Ta3Co4Ge4 in Immm | SevenNet-l3i5 (machine-learned potential) | volume per atom: 14.0 Å³/atom
Al in R-3m | DFT (r2SCAN) | volume per atom: 16.0 Å³/atom; vs experiment: Al (Fm-3m): volume 16.60 Å³/atom (diffraction)
S$_{3}$Sb$_{4}$ in R$\bar{3}$m | rev-vdW-DF2 | volume per atom: 26.1 Å³/atom
cadmium mercury zinc telluride (Cd$_{3}$Hg$_{2}$ZnTe$_{6}$) in Cm | DFT (PBEsol) | volume per atom: 33.0 Å³/atom
AgGaSe2 in R-3m | hybrid DFT (HSE06) | volume per atom: 24.1 Å³/atom; vs experiment: AgGaSe2 (I-42d): volume 24.26 Å³/atom (diffraction)
As$_{3}$Mn$_{4}$P in Pm | DFT (PBEsol) | volume per atom: 13.0 Å³/atom
HoSCl in Pmmn | MACE-MPA-0+D3(BJ) (machine-learned potential) | volume per atom: 26.0 Å³/atom
GeN in Pnnm | hybrid DFT (HSE06) (remark: doubtful: the cell may not be fully relaxed) | volume per atom: 14.5 Å³/atom
Ga$_{2}$SeTe in P$\bar{3}$m1, at 8 GPa | PET-OMAD-S+D3(BJ) (machine-learned potential) | volume per atom: 22.0 Å³/atom
potassium ruthenium oxide (KRuO$_{3}$) in P2$_{1}$/c | DFT (r2SCAN) | volume per atom: 19.2 Å³/atom
stannite Cu$_{2}$SiTe$_{4}$Zn in I$\bar{4}$2m, -3% biaxial strain in the (110) plane | hybrid DFT (HSE06) | volume per atom: 25.9 Å³/atom
TaV$_{6}$ intermetallic in I4/mmm | HISS (remark: doubtful: it relaxed to a cell whose proportions differ from the given one's by over 8%) | volume per atom: 13.9 Å³/atom